DFT results

As measured, Na3BiO4 (P2/c) has a band gap of 2.61 eV (monoclinic, powder). monoclinic Na3BiO4 (P2/c, monoclinic) was studied in QSGW, where its calculated band-gap energy equals 4.63 eV. Within hybrid DFT (HSE06), monoclinic Sr6Ce2O9 (C2/m, monoclinic) is found to have a calculated band-gap energy of 1.74 eV. Within hybrid DFT (HSE06), orthorhombic BaRh2Se4 (Pmmn, orthorhombic) is found to have a calculated band-gap energy of 1.65 eV. rhombohedral ScBS3 (R-3, rhombohedral) was studied in hybrid DFT (HSE06), where its calculated band-gap energy equals 2.33 eV. Within DFT (r2SCAN), hexagonal SrCuSi (P63/mmc, hexagonal) is found to have a calculated band-gap energy of 0.00 eV. Lu5ScAl6O18 (Pmc21) was studied in hybrid DFT (HSE06), where its calculated band-gap energy equals 6.36 eV. In the lab, MgZn2O3 (alloy, P63mc) shows a band gap of 3.99 eV (film, optical transmission). Within hybrid DFT (HSE06), orthorhombic MgZn2O3 (Immm, orthorhombic) is found to have a calculated band-gap energy of 3.55 eV. rhombohedral MgZrS3 (R-3, rhombohedral) was studied in DD-r2SCANH with spin-orbit coupling, where its calculated band-gap energy equals 2.65 eV. monoclinic RbTlGaAlS4 (C2/c, monoclinic) was studied in hybrid DFT (HSE06), where its calculated band-gap energy equals 3.35 eV. rhombohedral NaLiBi2Se4 (R-3m, rhombohedral) was studied in r2SCAN+rVV10, where its calculated band-gap energy equals 1.41 eV. Within r2SCAN+rVV10, Zr4TeSe7 (P3m1) is found to have a calculated band-gap energy of 0.38 eV. Within hybrid DFT (HSE06), Ni2SnI6 (R3m) is found to have a calculated band-gap energy of 1.62 eV. Within DD-r2SCANH with spin-orbit coupling, rhombohedral Cd2AlTaO6 (R3, rhombohedral) is found to have a calculated band-gap energy of 5.46 eV. Within DFT (r2SCAN), cubic Pb2RhTaO6 (Fm-3m, cubic) is found to have a calculated band-gap energy of 1.71 eV. Within DFT (r2SCAN), tetragonal Co4Pt20BP3 (P4/mmm, tetragonal) is found to have a calculated band-gap energy of 0.00 eV. monoclinic SnGe2As3 (C2/m, monoclinic) was studied in G0W0 with spin-orbit coupling, where its calculated band-gap energy equals 0.82 eV. Within hybrid DFT (HSE06), monoclinic Cs18Br19 (P2/m, monoclinic) is found to have a calculated band-gap energy of 3.22 eV. Within G0W0 with spin-orbit coupling, monoclinic Mg11PtW12O48 (C2, monoclinic) is found to have a calculated band-gap energy of 2.01 eV. Within GW (G0W0@r2SCAN), cubic AcP (Fm-3m, cubic) (start: r²SCAN) is found to have a calculated band-gap energy of 0.60 eV. Experimentally, Ga2Se3 (Cc) has a band gap of 2.28 eV (optical absorption edge). β-Ga2Se3 (Cc) was studied in r2SCAN+rVV10, where its calculated band-gap energy equals 1.58 eV. Within r2SCAN+rVV10, monoclinic CsAgHfTe2S (P21/m, monoclinic) is found to have a calculated band-gap energy of 0.31 eV. triclinic LiZn6Mo16TcO56 (P1, triclinic) was studied in hybrid DFT (HSE06), where its calculated band-gap energy equals 2.46 eV. trigonal Bi2Zn2Sb4Te4Se3S4 (P-3m1, trigonal) was studied in hybrid DFT (HSE06), where its calculated band-gap energy equals 0.68 eV. Within hybrid DFT (HSE06), monoclinic CsK3Si2As4 (C2/m, monoclinic) is found to have a calculated band-gap energy of 1.71 eV.